Simulation summary

Compound	Space group	System	expt.	Method	Remark	Result
CuPb2TeO6	I4/m, no. 87	+2% (001) biaxial strain, out-of-plane dimension fixed	-	r²SCAN	-	maximum local spin moment 0.682 Bohr magnetons; total energy per atom referenced to zero strain 10.52 meV per atom; average in-plane normal stress (+ tensile, − compressive) 6.207 GPa
MoSSe	P-6m2, no. 187	+1.5% (0001) biaxial strain, out-of-plane dimension fixed	MoSSe (P3m1): optical gap 1.78 eV (film, 1 layer, 0 K, photoluminescence of the neutral exciton)	PBE+D3(BJ)	-	computed band-gap energy 0.39 eV
BiAsSe2Te	R3m	on the lattice of BiSbSe2Te	-	GW (G0W0 from PBEsol)	-	computed band-gap energy 0.55 eV
ZnSnPAs	Pmm2	-1% uniaxial strain along [010]	-	GGA-PBE	-	volume per atom 24.6 Å³/atom
WSnO5	Pmc21, no. 26	-	-	GGA-PBEsol	-	electron effective mass m* 0.55 mₑ
SnSi3C2Ge2	Cm, no. 8	-	-	LDA	-	volume per atom 15.8 Å³/atom
Ga4N3As	P3m1, no. 156	ε_[1-100] = -3%, uniaxial	-	optB88-vdW	-	computed band-gap energy 0.00 eV
KRbBi2F8	P2/m	-	-	GGA-PBEsol	doubtful	electron effective mass m* 1.33 mₑ
Ag3Sb	Pm-3m, no. 221	-	Ag3Sb (Pmm2): volume 18.69 Å³/atom (diffraction)	LDA	-	volume per atom 17.9 Å³/atom
NiPtMn	P3m1, no. 156	-	-	GGA-PBE	not the ground state	mean density of states in a window of roughly ±0.2 eV centred on E_F 1.241 states/eV per atom; ⟨v_F⟩ 2.973 10⁵ m/s; degree of spin polarisation around E_F -5.73 %; maximum local spin moment 3.221 Bohr magnetons
Ni4MgGe	P-6m2	at 10 GPa	-	GGA-PBEsol	-	volumetric strain -5.201 %
Ti3TlC	Pm-3m	-	-	GGA-PBEsol	-	lowest Γ-point phonon frequency excluding acoustic modes (imaginary reported as negative) 143.9 cm-1